Calculated properties

α-strontium orthophosphate; vdW-DF-cx; bulk modulus: 95 GPa [experiment: bulk modulus 89.5 GPa (powder, room-temperature synchrotron XRD in multianvil press to 20 GPa)]